Computed values

r2SCAN predicts that RbK2TlBr4 (space group P2/m, monoclinic) has a volume of 38 Å³/atom.
WC gives cubic BAs a volume of 14 Å³/atom. As measured, it has a volume of 13.63 Å³/atom (diffraction).
MACE-MPA-0 (machine-learned potential) predicts that Ag2InGaSeTe3 (space group P1, triclinic) (2 GPa) has a volume of 30 Å³/atom.
PBEsol gives LaLu3N2Se2F2 (space group Cm) a volume of 18 Å³/atom.
HSE06 gives Sc2MnIr2Sn (space group P-3m1, trigonal) a volume of 17 Å³/atom.
LDA gives WHfMo2S8 (space group P-6m2) a volume of 18 Å³/atom.
MACE-MPA-0 (machine-learned potential) predicts that K2YO6I (space group Fm-3m) (+3% biaxial strain in the (001) plane) has a volume of 15 Å³/atom.
HSE06 gives Zr2TiCu (space group P4/mmm) (+3% biaxial strain in the (100) plane) a volume of 20 Å³/atom.
PBEsol gives ordered Sn0.5Ge0.5Se2 (space group C2, monoclinic) (uniaxial [100] strain of -1%) a volume of 28 Å³/atom.
r2SCAN predicts that LuTaO4 (space group C2/m, monoclinic) has a volume of 15 Å³/atom. In the lab, LuTaO4 (P2/c) shows a volume of 11.92 Å³/atom (diffraction).
r2SCAN predicts that HfMgB4 (space group P6/mmm) (1 + 1 superlattice) has a volume of 10 Å³/atom.
PBEsol gives TaCo2In (space group Fm-3m) a volume of 14 Å³/atom.
r2SCAN predicts that Fe6IrRh2Au3 (space group C2/m, monoclinic) has a volume of 14 Å³/atom.
r2SCAN predicts that CoCu2Al (space group Pmmm, orthorhombic) has a volume of 11 Å³/atom.
HSE12s gives MnP-type PtGe (space group Pnma) a volume of 16 Å³/atom. In experiments on it, the volume is 16.14 Å³/atom (diffraction).
PBEsol predicts that MgCdZn2S4 (space group Cm) (+0.8% biaxial strain in the (001) plane) has a volume of 21 Å³/atom.
B3LYP predicts that RbCl2F (space group P4/mmm, tetragonal) (uniaxial [100] strain of +0.5%) has a volume of 29 Å³/atom.
SCAN+rVV10 gives KBO2 (space group I-42d) a volume of 10 Å³/atom. In the lab, KBO2 (R-3c) shows a volume of 14.37 Å³/atom (diffraction).
r2SCAN gives Mg4AuIn (space group I422) a volume of 22 Å³/atom.
HSE12 gives β-TiCu3 a volume of 13 Å³/atom.
PET-OMat-S (machine-learned potential) predicts that CuHfN2 (space group I41/amd, tetragonal) has a volume of 12 Å³/atom.
GFN1-xTB (tight binding) gives wurtzite AlP (space group P63mc, hexagonal) ((0001) in-plane biaxial strain of +2%) a volume of 22 Å³/atom.
HSE06 predicts that Ti3MoIr2 (space group Cmmm, orthorhombic) ((001) in-plane biaxial strain of +1%) has a volume of 15 Å³/atom.
HSE06+D3(BJ) gives HfSeTe (space group P63mc, hexagonal) a volume of 27 Å³/atom.